First-principles data

Al$_5$P$_3$As$_2$ in I$\bar{4}$m2, -0.75% biaxial strain parallel to (110); DFT (PBEsol) (remark: without LO-TO splitting); highest-frequency Γ mode without LO–TO splitting: 453 cm^-1
C40 CrSi$_2$; DFT (PBE); volume: 11.9 A^3/atom [observed: volume 12.02 Å³/atom (diffraction)]
W$_3$MoTe$_8$ in P$\bar{6}$m2, +1.5% biaxial strain parallel to (0001); rev-vdW-DF2; ε$_{zz}$ (z normal to the (0001) plane): -0.748 %
Cr$_2$Mn$_3$B$_2$ in C2/c; DFT (PBE); volume: 9.5 A^3/atom
HfSSe, nanosheet, uniaxial Δa/a$_0$ = +1.6% at fixed transverse dimensions, with a the shortest lattice vector; HSE06 hybrid DFT; calculated VBM–CBM gap: 1.55 eV
GeSi5N8 in Pm; PET-OMAD-S+D3(BJ) (machine-learned potential); formation enthalpy: -1.15 eV/atom
Zr$_3$Sc in Pm$\bar{3}$m; DFT (PBEsol); N(E$_F$): 1.625 states/eV per atom
AgCo in R-3m; r2SCAN meta-GGA; net magnetization: 0.92 Bohr magnetons per atom
Li4NbO4 in I4/m, +2% biaxial strain in the (001) plane; DFT (PBEsol); volume: 10.8 A^3/atom
InCl in Cmcm, under uniaxial strain of +1.2% in the [010] direction; HSE06@PBE; calculated minimum direct band gap: 1.531 eV
Pb$_2$ZnSSe$_2$ in I$\bar{4}$m2; DFT (PBE); minimum optical phonon frequency ω$_{min}$ at the Γ point (imaginary modes negative): -36.50 cm^-1
CaF2-type NiSi$_2$, +2.4% biaxial strain parallel to (001); DFT-LDA; volume: 13.0 A^3/atom [observed: unstrained NiSi2 (Fm-3m): volume 13.17 Å³/atom (diffraction)]
HfTiSe$_4$ in P$\bar{4}$m2; r2SCAN meta-GGA; volume: 22.6 A^3/atom
SrZnF4 in P4/mmm; HSE06 hybrid DFT; calculated minimum direct band gap: 6.535 eV
Pb$_3$ZrTi$_2$O$_9$ in P4mm, +1.5% biaxial strain parallel to (001); DFT (PBE); reciprocal of the direction-averaged inverse hole effective mass: 0.582 m_e
spinel ZnAl$_2$S$_4$; SevenNet-0 (machine-learned potential); volume: 18.4 A^3/atom [observed: volume 17.88 Å³/atom (diffraction)]
V$_4$GaS$_8$ in F$\bar{4}$3m, -0.8% biaxial strain parallel to (110); CHGNet 0.3.0 (machine-learned potential); E(ε) − E(0): 0.487 meV/atom; mean in-plane stress (negative in compression): -0.559 GPa
ZrGeSi$_2$O$_8$ in C2; DFT (PBE) (remark: doubtful: it includes the strain energy of another functional's geometry); formation enthalpy: -2.59 eV/atom
NbMo$_3$C$_2$N$_2$ in P3m1; MACE-MPA-0 (machine-learned potential); minimum optical phonon frequency ω$_{min}$ at the Γ point (imaginary modes negative): 75.60 cm^-1
GaP in P6$_3$mc, P = 10 GPa; DFT (PBE); calculated minimum direct band gap: 1.572 eV [observed: GaP (P63mc): band gap 2.19 eV (nanostructure, film, 10 K, photoluminescence excitation)]
Ga$_2$CO in R3m; DFT (PBE); minimum optical phonon frequency ω$_{min}$ at the Γ point (imaginary modes negative): 112.5 cm^-1
Cd2BiCl in R3m; r2SCAN meta-GGA; density of states within about 0.2 eV of the Fermi energy: 0.196 states/eV per atom; average v$_F$: 3.863 10⁵ m/s
baddeleyite-type TiO2 in P21/c; revPBE (remark: doubtful: it includes the strain energy of another functional's geometry); total-energy difference E − E_P42/nmc: -71.25 meV/atom
Cs2CuF6 in Fm-3m, -1% uniaxial strain along [111]; MACE-MPA-0 (machine-learned potential); E(ε) − E(0): 0.136 meV/atom; uniaxial stress (tension positive): -0.198 GPa